Simulation summary

Pd2ZrIn in Fm-3m was studied in r2SCAN, where its crystal cohesive energy equals 4.82 eV/atom. Within revPBE, CrOCl in Pmmn, orthorhombic (remark: it relaxed far from the starting structure) is found to have a cell parameter a of 3.236 angstrom, a b of 3.914 angstrom and a c-axis length of 10.108 angstrom. In the lab, it shows a = 3.179 Å (on the paper's own axes). Within RPBE, BaFeF4 in Cmc21 is found to have a site-resolved spin magnetic moment of Fe of 3.32 μ_B. Experimentally, BaFeF4 (Cmc21) has an ordered moment of 4.2 μB (for Fe). Within r2SCAN, TiRh in P4/mmm, tetragonal is found to have a vL of 5.68 km s⁻¹, a S-wave velocity VS of 2.47 km s⁻¹ and a Debye temperature θD of 339 K. In the lab, TiRh (phase not stated) shows a Debye temperature of 383 K (calorimetric). cubic NaClO₃ was studied in BEEF-vdW, where its orientation-averaged shear modulus G equals 13.8 GPa, its E (polycrystalline average) equals 35.2 GPa, its isotropic transverse contraction ratio equals 0.278, its elastic modulus C11 equals 48.4 GPa, its elastic modulus C12 equals 15.4 GPa and its elastic modulus C13 equals 15.4 GPa. Experiment gives it a shear modulus of 13.8 GPa (cubic, 298 K, Hill average of single-crystal constants, ultrasonic pulse), a Poisson's ratio of 0.271 (cubic, 298 K, Hill average of single-crystal constants, ultrasonic pulse), a C11 of 49.9 GPa (single crystal, 293 K, ultrasonic) and a C12 of 14.2 GPa (cubic, single crystal, 298 K). Within PBEsol, brownmillerite Ca₂Fe₂O₅ is found to have an elastic modulus C33 of 199 GPa, an elastic modulus C44 of 60.8 GPa and an elastic modulus C66 of 57.9 GPa. Within r2SCAN+D3, rocksalt LaTe in Fm-3m, cubic is found to have a cell parameter a of 6.457 angstrom. When it is measured, a = 6.429 Å (NaCl type). Fe₂Ge₃ in P-4c2, tetragonal was studied in optB88-vdW, where its volume equals 13.8 A^3/atom. Within HSEsol, K₂Si₂O₅ in Cc, monoclinic is found to have a formation energy from the elements of -2.68 eV/atom. Experimentally, K2Si2O5 (Cc) has a formation enthalpy of -2508.7 kJ/mol (monoclinic, 298 K). Within HSE06+D3, chalcopyrite CuGaS₂ is found to have an orientation-averaged shear modulus G of 37.9 GPa, an E (polycrystalline average) of 99.6 GPa, an isotropic transverse contraction ratio of 0.315, an elastic modulus C11 of 119 GPa, an elastic modulus C12 of 72.8 GPa and an elastic modulus C13 of 75.1 GPa. c-In₂O₃ was studied in HSE06, where its elastic modulus C33 equals 260 GPa, its elastic modulus C44 equals 67.0 GPa and its elastic modulus C66 equals 67.0 GPa. Within HSE06 with spin-orbit coupling, chalcopyrite CdGeAs2 in I-42d (on the r2SCAN+rVV10 structure) is found to have a theoretical band gap Eg of 0.46 eV. Measurements on CdGeAs2 (I-42d) find a band gap of 0.53 eV.